Computed values

Within r2SCAN meta-GGA, Mo3Ru3H5 in P3m1 is found to have a mean atomic volume of 8.8 Å³ per atom.
B6 Ta2 Ti1 in P6/mmm was studied in r2SCAN meta-GGA, where its E_f equals -0.85 eV/atom.
gamma-MnO(OH) in P21/c was studied in r²SCAN+U, where its mean atomic volume equals 8.7 Å³ per atom. As measured, it has a volume of 8.45 Å³/atom (diffraction).
Within r²SCAN+rVV10, H8 N2 S4 in I-42d is found to have a magnetization M of 0.00 μB per atom.
In2 Li1 Na1 Sn2 in P-4m2 was studied in r2SCAN meta-GGA, where its mean atomic volume equals 26.9 Å³ per atom.
Within r²SCAN+rVV10, Reuss's bound at 300 K, orthorhombic PdSe2 is found to have a B_R (300 K, r2SCAN) of 26 GPa.
B2 Gd1 Ir2 in I4/mmm was studied in r2SCAN meta-GGA, where its compression modulus equals 145 GPa.
Within r2SCAN meta-GGA, Bi1 F1 Sr1 Zn1 in P4/nmm is found to have an E_f of -1.86 eV/atom.